Calculations on a neutral Al vacancy in Ca3Mg2Al [Cmmm] (36-atom cell) with HISS yield an electronic density of states near the Fermi level (within about 0.4 eV) of 0.555 states/eV per atom. Calculations on neutral interstitial Cu (Cu<sub>i</sub>) in ordered Ga<sub>0.2</sub>Al<sub>0.8</sub>Sb [I-4, no. 82] (simulation box of 30 atoms) with r2SCAN (remark: doubtful: the moment doesn't fit the electron count, so bands are partly filled on this k-mesh) yield a net μ<sub>spin</sub> per cell of 0.853 μB and a highest spin moment of any atom of 0.134 μB. With r2SCAN, we obtain for MnFeB<sub>3</sub> [Cmcm, no. 63] an atomic volume of 8 Å³ per atom. Calculations on the (110) face of NiCuZnAl [F-43m, no. 216] (4.1 Å slab) with PET-OMat-S (machine-learned potential) yield a specific surface energy of 1.3 J m⁻². With rSCAN, we obtain for the (11-20) surface of K2Pb2AsSb [P3m1] (8.8 Å film) an ionization potential of 2.9 eV. With HISS, we obtain for a 2D form of Sb<sub>2</sub>Te<sub>3</sub> [P-3m1, no. 164] (1L) a calculated E<sub>gap</sub> of 1.2 eV. When bulk Sb2Te3 (R-3m) is measured, the band gap is 0.28 eV. Calculations on FeRh<sub>5</sub>Pt<sub>4</sub> [P4/mmm, no. 123] with PBEsol (remark: not the ground state) yield an electronic density of states near the Fermi level (within about 0.4 eV) of 1.450 states/eV per atom, a spin polarization near the Fermi level of 3.38 % and a highest spin moment of any atom of 2.423 μB. Calculations on V5Mo [Cmmm] with r2SCAN+SOC yield an electronic density of states near the Fermi level (within about 0.4 eV) of 1.325 states/eV per atom. Calculations on a neutral Ag-on-Au antisite defect (Ag<sub>Au</sub>) in Pd<sub>6</sub>AuAg [P4/mmm, no. 123] (simulation box of 32 atoms) with optB88-vdW yield an electronic density of states near the Fermi level (within about 0.4 eV) of 1.127 states/eV per atom. With PBEsol, we obtain for the (110) surface of Rb2NaRhF6 [Fm-3m] (6.0 Å film) a specific surface energy of 0.4 J m⁻². Calculations on Pd<sub>3</sub>B [Pnma, no. 62] with r2SCAN yield a lattice parameter along the a axis of 5.484 angstrom, a cell parameter along the b axis of 7.626 angstrom and a length of lattice vector c of 4.862 angstrom. Experiment gives it a = 5.464, b = 7.563, c = 4.851 Å (polycrystal, 293 K, Guinier powder X-ray diffraction, on the paper's own axes). With r2SCAN, we obtain for the (100) face of Mg<sub>2</sub>Pd<sub>5</sub>Al [Pbam, no. 55] (10.8 Å slab) an electronic density of states near the Fermi level (within about 0.2 eV) of 0.293 states/eV per atom. With r2SCAN, we obtain for the (110) surface of BaScCuTe3 [P21/m] (7.6 Å film) an ionization potential of 4.2 eV. With optB88-vdW, we obtain for a neutral Au interstitial (Au<sub>i</sub>) in Sr<sub>2</sub>Au<sub>3</sub>Bi [Fmmm, no. 69] (36-atom supercell, elemental reference states) (remark: doubtful: it includes the strain energy of another functional's geometry) an energy of formation of 0.8 eV. Calculations on Cd substituting for Al in GdAlO3 perovskite [Pnma] (12.5% Cd) with r2SCAN yield a net μ<sub>spin</sub> per cell of 55 μB and a highest spin moment of any atom of 6.755 μB. With rMS-RPBEl, we obtain for a neutral vacancy on the Ta sublattice (V<sub>Ta</sub>) in Ti<sub>2</sub>WTa<sub>2</sub>C<sub>5</sub> [R-3m, no. 166] (simulation box of 40 atoms) an electronic density of states near the Fermi level (within about 0.4 eV) of 0.256 states/eV per atom. Calculations on ordered PbSi<sub>3.5</sub>Ge<sub>0.5</sub> [Cm, no. 8] with r2SCAN yield an atomic volume of 24 Å³ per atom. Calculations on the (101) face of Hf<sub>5</sub>Ru<sub>4</sub>Co [P4/mmm, no. 123] (9.4 Å slab) with HSE06 (remark: doubtful: it includes the strain energy of another functional's geometry) yield a specific surface energy of 2.8 J m⁻². Calculations on the (11-20) face of In<sub>2</sub>Al<sub>3</sub>P<sub>3</sub>Sb<sub>2</sub> [R3m, no. 160] (6.2 Å slab) with PBEsol yield an E<sub>vac</sub> − E<sub>CBM</sub> of 4.9 eV. With r2SCAN, we obtain for Ge substituting for P in Ca4PBr5 [C2/m] (1 in 4) a net μ<sub>spin</sub> per cell of 1 μB and a highest spin moment of any atom of 0.414 μB. With PBEsol+DMFT, we obtain for the (101) face of La<sub>3</sub>V<sub>2</sub>N<sub>6</sub> [I4/mmm, no. 139] (7.6 Å slab) a largest long-lived d-shell local moment in the paramagnetic state of 0.242 μB, a maximum instantaneous local moment of a d shell of 1.615 μB and a ratio of the quasiparticle effective mass to the band mass of 1.204. Calculations on MgAl<sub>2</sub>Se<sub>4</sub> [R-3m, no. 166] with r2SCAN+D3(BJ) yield a calculated E<sub>gap</sub> of 1.8 eV. With r2SCAN+rVV10, we obtain for a sheet of Ni5GaSe2 [I4/mmm] (2 layers) an electronic density of states near the Fermi level (within about 0.2 eV) of 0.483 states/eV per atom. Calculations on a neutral C interstitial (C<sub>i</sub>) in Ti<sub>2</sub>CGe [R-3m, no. 166] (28-atom supercell, elemental reference states) with rMS-RPBEl (remark: doubtful: it includes the strain energy of another functional's geometry) yield an energy of formation of 1.6 eV.